## InTi$_{2}$C MAX phase
r2SCAN+rVV10 results
formation energy: -0.81 eV per atom

## α-LiBO$_{2}$
hybrid DFT (HSE06) results
calculated least direct gap: 7.74 eV
experiment: optical gap 7.56 eV (vacuum-UV transmission cutoff)